Computed values

Formula & Symmetry & Case & Functional & Remark & Result & measured \\
\hline
Hg2ZnTe3 & Cc & - & PET-MAD-S 1.6 (machine-learned potential) & - & V/N 33 Å3/atom & - \\
fluorite-type LuH2 & Fm-3m & neutral interstitial C atom, Lu-rich limit, 24-atom supercell & DFT-r2SCAN & - & formation enthalpy 1.4 eV & - \\
Li4SiCPN3 & Amm2 & - & DFT-PBEsol & - & electron band mass 0.60 m_e & - \\
ZrSeTe & P-3m1 & sheet, 1 monolayer & PET-OMAD-S (machine-learned potential) & doubtful: it includes the strain energy of another functional's geometry & E_form -1.1 eV/atom & - \\
BiSbSe3 & R3m & sheet, number of layers: 2 & DFT-HSE06 & doubtful & EA 5.0 eV & - \\
BiSb5Se3Te6 & Cm & sheet, number of layers: 2 & r²SCAN+rVV10 & - & energy of cleavage 0.3 J m⁻² & - \\
zinc-blende SiGe & F-43m & - & DFT-PBEsol & - & V/N 21 Å3/atom & - \\
ordered Al0.25Ga0.75Sb & P-43m & - & DFT-PBEsol & - & E_form -0.1 eV/atom & - \\
cubic PdSe2 & - & (1 1 1) face, 7.2 Å thin film & DFT-r2SCAN & - & density of states within about 0.2 eV of the Fermi energy 0.653 states/eV per atom & - \\
MgCd3Zn2O6 & P3m1 & Cu replacing Zn (site 2 of 2), with 16.7% copper & DFT-r2SCAN & - & total spin magnetic moment of the cell 1.077 μB; maximum site-projected spin moment 0.695 μB & - \\
TaMoSe4 & Cm & sheet, number of layers: 2 & PBE+D3(BJ) & - & energy of cleavage 0.6 J m⁻² & - \\
Li4SrSe2I2 & P4/mmm & neutral I vacancy defect (4-fold site), 36 atoms per supercell & DFT-PBEsol & - & calculated largest gap near EF 1.460 eV; calculated HOMO-LUMO gap 0.292 eV & - \\
ScGaAl2O6 & Cm & - & MACE-MPA-0 (machine-learned potential) & - & V/N 11 Å3/atom & - \\
orthorhombic WTe2 & - & - & PBE+D3(BJ) & - & unit cell dimension a 3.484 Å; lattice constant b 6.264 Å; c lattice constant 13.64 Å; theoretical density 9.800 g/cm3; mean nearest-neighbor separation 2.746 Å; mean layer spacing 6.819 Å & a = 3.496, b = 6.282, c = 14.073 Å (orthorhombic Td, earlier experimental lattice parameter, on the paper's own axes), density = 9.49 g/cm³ (orthorhombic) \\
hafnon (HfSiO4) & - & (1 1 0) face, 9.3 Å thin film & r²SCAN+D3(BJ)-ATM & - & EA 3.1 eV & - \\
Mn2Pt2SnSb & R3m & Cr substituting for Mn (site 1 of 2), 12.5% Cr & DFT-PBEsol & - & density of states within about 0.4 eV of the Fermi energy 0.445 states/eV per atom; degree of spin polarisation around EF 26.89 %; total spin magnetic moment of the cell 28.47 μB; maximum site-projected spin moment 3.681 μB & - \\
hexagonal close-packed Sr & - & (10-10) face, 14.5 Å thin film & optB86b-vdW & - & work function 2.7 eV & Sr (fcc, Fm-3m): work function = 2.74 eV (photoelectric) \\
SrZn2Sb2 & P-3m1 & (10-11) surface, 13.8 Å film & r²SCAN+D4 & - & calculated bandgap energy 0.5 eV & bulk SrZn2Sb2 (P-3m1): band gap = 0.27 eV (polycrystal, thermal gap from the Seebeck maximum) \\
NbAs & I41md & (1 0 0) face, 6.9 Å thin film & DFT-HSE06 & - & work function 4.7 eV & - \\
GaTeCl & Pnnm & sheet, 1 layer & r²SCAN+D3(BJ) & - & harmonic average of the effective mass of holes over crystal directions 0.301 m_e & - \\
rutile SnO2 & P42/mnm & (001) surface, 6.4 Å film & WC & - & surface energy σ 1.8 J m⁻² & - \\
sinoite (Si2N2O) & - & - & MACE-MPA-0 (machine-learned potential) & - & V/N 12 Å3/atom & volume = 11.81 Å³/atom (diffraction) \\
RuRhAl2 & P4/mmm & Cu replacing Rh, sublattice concentration 1/8 & DFT-PBEsol & - & unit cell dimension a 4.179 Å; c lattice constant 3.002 Å; mean dopant–neighbour distance over the 8 closest atoms 2.601 Å; per-atom volume change ΔV/V0 -0.108 % & - \\
InTe & R3m & sheet, 1 layer & DFT (LDA) & doubtful & electron band mass 0.14 m_e & - \\